Computed values

Al4PAsSb2 [I-42m] / HSE06 hybrid DFT / calculated band gap Eg 1.30 eV
MgLi2GeSe4 [I-4] / PET-OMat-S+D3(BJ) (machine-learned potential) / Voigt–Reuss–Hill shear modulus 13.98 GPa / Hill-averaged Young's modulus 37.21 GPa / elastic stiffness coefficient c11 48.15 GPa / elastic stiffness coefficient c12 27.36 GPa / elastic stiffness coefficient c13 32.75 GPa / elastic stiffness coefficient c33 49.30 GPa
PdRh3Ca2 [R-3m] / HSE06 hybrid DFT (remark: without LO-TO splitting) / top zone-centre optical mode 257 1/cm
Pt3HfS8 [P-3m1], +3% biaxial strain in the (0001) plane, other dimensions held / r2SCAN+D3(BJ) / average nearest-neighbor distance ⟨dNN⟩ 2.452 Å / d_min(Pt–first shell) 2.417 Å / maximum distance from Pt to its first-shell neighbors 2.422 Å
Pt3W2Nb [P4/mmm] / DFT (PBEsol) / ν (Hill average) 0.285 / longitudinal sound velocity vl (polycrystalline) 5.142 km/s / transverse acoustic velocity vT in polycrystalline form 2.817 km/s / Debye temperature (elastic) 376.5 K
IrKS2 [R3m] / PBEsol+SOC / directional harmonic mean hole mass ⟨1/mh*⟩⁻¹ 1.057 m_e / Voigt–Reuss–Hill shear modulus 39.84 GPa / Hill-averaged Young's modulus 101.7 GPa / elastic stiffness coefficient c11 167.8 GPa / elastic stiffness coefficient c12 60.38 GPa
Nb5Zn [P-62m] / r2SCAN meta-GGA / softest optical mode frequency at q = 0 (negative if unstable) -91.06 1/cm
BeZn3Te4 [P-43m] / HSE06 hybrid DFT / calculated band gap Eg 2.73 eV
WN [P6_3/mmc] / optB86b-vdW / atomic volume 10.1 A^3/atom [experimental value: WN (P-6m2): volume 10.23 Å³/atom (diffraction)]
Al8Au3Pt [Pm-3m] / HSE06 hybrid DFT / formation energy per atom -0.59 eV/atom
NiRu2Mo [P-6m2], at 3 GPa / DFT (PBEsol) / atomic volume 13.1 A^3/atom
TaNb2VC4 [P3m1] / r2SCAN meta-GGA (remark: without LO-TO splitting) / top zone-centre optical mode 702 1/cm
Pt2SrBaGe6 [Amm2], -1.5% uniaxial strain along [001] / r2SCAN+SOC / calculated band gap Eg 0.00 eV
Zr2Pd2AlSb [I-42d] / HSE06 hybrid DFT (remark: without LO-TO splitting) / top zone-centre optical mode 299 1/cm
Ga2InSc2N5 [C2/m] / HISS (remark: doubtful) / directional harmonic mean hole mass ⟨1/mh*⟩⁻¹ 0.491 m_e
Ti4HfC4 [I4/m] / GFN1-xTB (tight binding) (remark: without LO-TO splitting) / top zone-centre optical mode 543 1/cm
Tl4GeBi2S [I-42m] / DFT (PBEsol) / atomic volume 35.0 A^3/atom
CdZnHgMgTe4 [Cm] / DFT (PBEsol) / effective mass of electrons 0.06 m_e
TiMoSi4 [F222] / BEEF-vdW / formation energy per atom -0.48 eV/atom
KCu3O2 [P-3m1] / HSE06 hybrid DFT (remark: doubtful: two programs disagree under PBEsol) / length of lattice vector c 5.067 Å / average K-site bond length (18 nearest neighbors) 3.543 Å
B20 NiSi, +1.2% uniaxial strain along [111] / r2SCAN meta-GGA / density of states within about 0.2 eV of the Fermi energy 0.312 states/eV per atom / strain energy 1.077 meV per atom / axial stress under uniaxial loading (tensile positive) 2.408 GPa
Ti3NbC2 [Pm] / HSE06 hybrid DFT / density of states within about 0.2 eV of the Fermi energy 0.510 states/eV per atom
AuIn2AsTe2 [I-4m2] / PET-OMAD-S (machine-learned potential) / atomic volume 31.3 A^3/atom
CaAg3Si [I4mm] / r2SCAN meta-GGA / intrinsic resistivity at 300 K 20.9 μΩ-cm
Na3Br2Cl [Cmcm] / SevenNet-l3i5 (machine-learned potential) / softest optical mode frequency at q = 0 (negative if unstable) 63.08 1/cm
K2NaGaI4 [P2/m] / PET-OMat-S (machine-learned potential) / formation energy per atom -1.25 eV/atom
In5AgLa [P4/mmm] / SevenNet-l3i5 (machine-learned potential) / elastic stiffness coefficient c44 8.16 GPa / ν (Hill average) 0.411 / longitudinal sound velocity vl (polycrystalline) 2.924 km/s / transverse acoustic velocity vT in polycrystalline form 1.135 km/s / Debye temperature (elastic) 128.7 K
3R-MoS2 [R3m], +3% uniaxial strain along [0001] / r2SCAN+D3(BJ) / a 3.168 Å / length of lattice vector c 18.95 Å / D_calc 4.841 g cm⁻³ / average nearest-neighbor distance ⟨dNN⟩ 2.402 Å / d_min(Mo–first shell) 2.401 Å / maximum distance from Mo to its first-shell neighbors 2.402 Å [experimental value: unstrained MoS2 (3R, R3m): density 5.0098 g/cm³ (single crystal); unstrained MoS2 (rhombohedral, R3m): a = 3.16, c = 18.45 Å]
Si2CGe [P3m1], +0.8% biaxial strain in the (0001) plane / DFT (PBEsol) (remark: doubtful) / ωp ∥ c 2.196 eV
AlAgZn [P-6m2], on the lattice of MgAgZn / LDA (VWN) / density of states within about 0.2 eV of the Fermi energy 0.349 states/eV per atom / mean magnitude of the group velocity on the Fermi surface 9.331 10⁵ m/s
PbGe8Si3 [P3m1], +2.25% shear strain between [1-100] and [11-20] / GFN1-xTB (tight binding) / softest optical mode frequency at q = 0 (negative if unstable) 19.77 1/cm
delafossite CoPdO2 [R-3m], +1.5% uniaxial strain along [0001] / r2SCAN meta-GGA / a 2.814 Å / length of lattice vector c 18.02 Å / D_calc 7.956 g cm⁻³ / average nearest-neighbor distance ⟨dNN⟩ 1.929 Å / d_min(Pd–first shell) 2.025 Å / maximum distance from Pd to its first-shell neighbors 2.025 Å [experimental value: unstrained CoPdO2 (3R delafossite, R-3m): a = 2.83, c = 17.745 Å (powder X-ray diffraction)]